First-principles data

Ga5In3P7Sb in Pm
functional: PET-OMat-S (machine-learned potential)
volume: 23.9 Å3/atom

Co4Ga3Pb in R-3m
functional: DFT (PBEsol)
volume: 13.1 Å3/atom

Ca2La3O8Y in Amm2
functional: DFT (PBEsol)
E_form: -3.03 eV/atom

AgBSe2 in I-42d
functional: RPA@r2SCAN
remark: doubtful: it includes the strain energy of another functional's geometry
E_form: -0.16 eV/atom

Ni3P in I-4, -2.4% axial strain in the [001] direction
functional: DFT-LDA
density of states within about 0.4 eV of the Fermi energy: 0.662 states/eV per atom

AlGaNi3Zn2 in C2/m, (010) biaxial strain, ε = -2.4%
functional: vdW-DF-cx
theoretical energy gap: 0.00 eV

AlCl6Pd in P-1
functional: PET-OMAD-S (machine-learned potential)
E_form: -0.89 eV/atom

MnTaMoIr in P-43m
functional: PET-OMat-S (machine-learned potential)
G_VRH: 97.60 GPa
modulus of elasticity (Hill average): 256.0 GPa
highest Gamma-point phonon wavenumber of the calculated cell: 225.6 cm^-1
energy relative to the ordered F-43m structure: 11.01 meV atom⁻¹
ν (Hill average): 0.311
isotropic aggregate VP: 5.020 km/s

MoPtTe4 in C2/m
functional: r2SCAN+rVV10
calculated density: 8.546 g/cc
average nearest-neighbour interatomic distance: 2.710 Å
lattice parameter a: 13.49 Å
unit cell dimension b: 3.750 Å
unit-cell parameter c: 7.060 Å
β (conventional cell): 119.3 deg

Ca2HfIr4Nb3 in C222
functional: LAK
theoretical energy gap: 0.00 eV

C14H4S12 in P-1, under an applied pressure of 4 GPa
functional: HSE06+D3
lattice parameter a: 5.869 Å
unit cell dimension b: 6.049 Å
unit-cell parameter c: 12.05 Å
calculated density: 2.373 g/cc
average nearest-neighbour interatomic distance: 1.428 Å
shortest H–X distance (X in the first shell): 1.081 Å

zinc-blende MgSe in F-43m, +3.38% shear strain between [001] and [110]
functional: HISS+SOC
theoretical energy gap: 3.85 eV
experiment: unstrained MgSe (zincblende, F-43m): band gap = 4.0 eV

Mg3Y4Sn in R-3m, -0.8% uniaxial strain along [11-20]
functional: r2SCAN meta-GGA
volume: 26.8 Å3/atom

Pd3PtTe6 in R3m
functional: MACE-MPA-0 (machine-learned potential)
remark: without LO-TO splitting
ω_max(Γ): 170 cm^-1

MoGeO2 in P3m1
functional: rev-vdW-DF2
reflectance at 589 nm: 74.58 %
RI at 589 nm: 1.298
optical constant k at λ = 589 nm: 3.892
RI at 193 nm: 2.196
optical constant k at λ = 193 nm: 1.445

In3Ti5 in Cmmm
functional: r2SCAN-L
remark: doubtful: it includes the strain energy of another functional's geometry
E_form: -0.11 eV/atom

BFe3 in Pnma
functional: HISS
net magnetic moment μ: 1.93 Bohr magnetons per atom

Br3Cd in C2
functional: TASK
remark: doubtful
me*: 3.61 m_0

In3Pd4 in R-3, +1.5% axial strain in the [1-100] direction
functional: r2SCAN meta-GGA
density of states within about 0.4 eV of the Fermi energy: 0.347 states/eV per atom
strain-induced change in total energy: 0.808 meV atom⁻¹
σ (uniaxial, tension positive): 1.003 GPa

Mg2MnZr2 in I4/mmm, uniaxial ε_[110] = -3%, ε⊥ = 0
functional: vdW-DF
density of states within about 0.2 eV of the Fermi energy: 0.764 states/eV per atom

AtNTi in Pmmn, with the lattice vectors of HfNAt
functional: r2SCAN+D3(BJ)
average nearest-neighbour interatomic distance: 2.368 Å
mean distance between the titanium site and the 4 closest atoms: 2.071 Å

Hg2S2SnTe in I4/mmm
functional: RPA@r2SCAN
E_form: -0.11 eV/atom

As6Ga7Sb in R3m
functional: optB88-vdW
remark: doubtful: it includes the strain energy of another functional's geometry
E_form: -0.29 eV/atom

Hf2S8SnZr in P1
functional: HSE06+D3(BJ)
theoretical energy gap: 1.12 eV

MgSb4Sr4Zn in Cm, (001) biaxial strain, ε = +1.5%
functional: r2SCAN meta-GGA
me*: 0.31 m_0

Mg2S4Si in P-3m1, +1% axial strain in the [11-20] direction
functional: HSE06 hybrid DFT
me*: 0.32 m_0

AlAu4Ca4Cd in Pmmm
functional: PET-OMat-S (machine-learned potential)
G_VRH: 20.59 GPa
modulus of elasticity (Hill average): 54.98 GPa
ν (Hill average): 0.335
isotropic aggregate VP: 3.350 km/s
polycrystalline transverse sound velocity: 1.668 km/s
θD from elastic constants: 192.1 K

rhombohedral CoLaO3, (0001) biaxial strain, ε = -1%
functional: DFT (PBEsol)
volume: 10.7 Å3/atom
experiment: unstrained CoLaO3 (Pm-3m): volume = 11.15 Å³/atom (diffraction)

Cu2EuSi2 in I4/mmm, under an applied pressure of 8 GPa
functional: DFT (PBEsol)
volume: 14.9 Å3/atom

Pd2CuAuZn in Cmcm
functional: DFT (PBEsol)
softest optical mode frequency at q = 0 (negative if unstable): 68.54 cm^-1

Ge2SSn2Te3 in P4mm
functional: r2SCAN meta-GGA
calculated density: 5.844 g/cc
average nearest-neighbour interatomic distance: 2.776 Å
lattice parameter a: 4.285 Å
unit-cell parameter c: 12.34 Å
mean distance between the germanium site and the 6 closest atoms: 3.038 Å

BaGa2Ir in Cmcm
functional: LAK
theoretical energy gap: 0.00 eV